First-principles data

Calculations on Fe1 Ni1 P1 in P-62m, No. 189 with r2SCAN yield a volume of 11.2 Å³/atom.
Calculations on AgGaGeSe4 in I-4 with r2SCAN+rVV10 yield a volume of 24.8 Å³/atom.
With r2SCAN+rVV10, we obtain for Cu2Pd3Se4 in P21/c a volume of 17.3 Å³/atom.
Calculations on NaH<sub>8</sub>BC<sub>4</sub>O<sub>4</sub> in C2/c, No. 15 with r2SCAN+rVV10 yield a volume of 8.6 Å³/atom. In the lab, it shows a volume of 9.01 Å³/atom (113 K, diffraction).
Calculations on chalcopyrite MgSnAs<sub>2</sub> with r2SCAN yield a volume of 27.6 Å³/atom.
Calculations on La3 Rh6 Sb5 in Pmmn, No. 59 with r2SCAN yield a volume of 21.8 Å³/atom.
Calculations on Au1 Ta5 in Cmmm, No. 65 with PBEsol yield a volume of 17.4 Å³/atom.
With HSE06, we obtain for F1 K1 O4 S1 Sn1 in P-1, No. 2 a volume of 17.5 Å³/atom. Experiment gives it a volume of 16.49 Å³/atom (diffraction).
With B3LYP, we obtain for AgCu7P8N16 in I-4 a volume of 10.1 Å³/atom.
With r2SCAN, we obtain for Hf1 Mo1 Si1 in P-62m, No. 189 a volume of 16.4 Å³/atom.
Calculations on Cu1 Ge53 in F-43m, No. 216 with r2SCAN yield a volume of 22.8 Å³/atom.
Calculations on B4 Sc1 V1 in P6/mmm, No. 191 with PBEsol yield a volume of 8.6 Å³/atom.
Calculations on I1 S8 Si2 Tb3 in C2/c, No. 15 with r2SCAN+rVV10 yield a volume of 22.3 Å³/atom. As measured, I1 S8 Si2 Tb3 (C2/c) has a volume of 22.37 Å³/atom (diffraction).
With r2SCAN+U, we obtain for Al2 Co1 O4 in Fd-3m, No. 227 a volume of 9.5 Å³/atom.
Calculations on Zr4Rh7Ge6 in Im-3m with r2SCAN yield a volume of 15.9 Å³/atom.
Calculations on β-ZrMo<sub>2</sub>O<sub>8</sub> with HSE06 yield a volume of 13.1 Å³/atom. In the lab, it shows a volume of 13.00 Å³/atom (diffraction).
With r2SCAN+rVV10, we obtain for As2 Ga4 Ge1 S1 in I-42m, No. 121 a volume of 22.2 Å³/atom.
Calculations on ZrFeAl in Imma with r2SCAN yield a volume of 16.2 Å³/atom.
Calculations on AlHf3N2 in P63/mmc with r2SCAN yield a volume of 14.2 Å³/atom.
With r2SCAN, we obtain for Co2 Ge3 in C2/c, No. 15 a volume of 14.7 Å³/atom.
Calculations on B1 Cu2 Ga1 Se4 in I-4, No. 82 with HSEsol yield a volume of 18.9 Å³/atom.
With r2SCAN, we obtain for Cs1 Dy1 Se2 in R-3m, No. 166 a volume of 32.5 Å³/atom.
With LDA, we obtain for LaPd3Pt2 in Cmmm a volume of 17.6 Å³/atom.
With r2SCAN+rVV10, we obtain for CsAlTe3 in P21/c a volume of 39.3 Å³/atom.